DFT results

[MACE-MPA-0 (machine-learned potential)] Nb4Ti2Mo3 (P-3m1): volume = 16.9 Å³ per atom
[r²SCAN] monoclinic PdTeSe (P2₁/m, No. 11): volume = 22.7 Å³ per atom
[SCAN] trigonal ordered In₀.₁₂₅Al₀.₈₇₅N (P3m1, No. 156): volume = 10.9 Å³ per atom
[optB88-vdW] tetragonal NiPd₂Sc₃ (P4/mmm, No. 123), -3% strain applied along the [110] axis: volume = 17.0 Å³ per atom
[r²SCAN] monoclinic Ga₂InAl₂As₅ (Cm, No. 8): volume = 23.8 Å³ per atom
[HSE] hexagonal TaTi₆SiC₄ (P6̄m2, No. 187): volume = 12.3 Å³ per atom
[r²SCAN] tetragonal TaV (P4/nmm, No. 129): volume = 15.7 Å³ per atom
[r²SCAN] PbBeZn2S4 (P3m1): volume = 21.2 Å³ per atom
[HSE] orthorhombic VNbN₂ (Pmm2, No. 25), 3:3 superlattice: volume = 9.5 Å³ per atom
[HSE] Al5N4As (Imm2): volume = 12.1 Å³ per atom
[PET-OMAD-S (machine-learned potential)] luzonite Cu₃AsS₄: volume = 17.8 Å³ per atom; vs measured: Cu3AsS4 (Pmn21): volume 18.46 Å³/atom (diffraction)
[r²SCAN] orthorhombic BaTeI (Immm, No. 71): volume = 44.8 Å³ per atom
[r²SCAN] tetragonal PbSnHg₂As₄ (I4̄2m, No. 121): volume = 29.3 Å³ per atom
[r²SCAN] cubic Sn₃CdSe₄ (Pm3̄m, No. 221): volume = 26.2 Å³ per atom
[GGA-PBEsol] rhombohedral ZnMgSeTe (R3m, No. 160), biaxially strained by +1.6% in the (0001) plane: volume = 27.8 Å³ per atom
[r²SCAN] CdZn2SeTe2 (P2), -1.2% uniaxial strain along [010]: volume = 25.7 Å³ per atom